Simulation summary

Task: estimate the optB88-vdW, Reuss's bound, as under hydrostatic pressure result for strontianite (SrCO3) (Pnma).
Answer: B0 62 GPa
Experiment gives it a bulk modulus of 59 GPa (strontianite (aragonite type), single crystal, 298 K, adiabatic, aggregate from single-crystal stiffnesses, Brillouin spectroscopy).

Task: estimate the HSEsol result for 3C-SiC (F-43m).
Answer: formation energy from the elements -0.31 eV per atom
As measured, it has a formation enthalpy of -65.3 kJ/mol (β, cubic, 298 K).

Q: What does rVV10 give for LaB4 (P4/mbm)?
A: The formation energy from the elements is -0.53 eV per atom.

Task: estimate the DFT (PBE) result for zincblende BeSe (F-43m).
Answer: a-axis length 5.178 Å
In experiments on BeSe (F-43m), a = 5.139 Å (sphalerite, 298 K).

Task: estimate the RPBE result for Li2GeO3 (Cmc21).
Answer: a-axis length 9.823 Å, b 5.618 Å and c-axis length 5.004 Å
Measurements on it find a = 9.634, b = 5.481, c = 4.843 Å (diffraction, on the paper's own axes).

Task: estimate the HSEsol result for V2GeC (P63/mmc).
Answer: volume 11.2 Å³ per atom

Task: estimate the DFT-LDA result for SnP2S6 (R3).
Answer: volume 21.1 Å³ per atom

Q: What does r2SCAN0 give for CrP4 (C2/c)?
A: The volume is 15.9 Å³ per atom.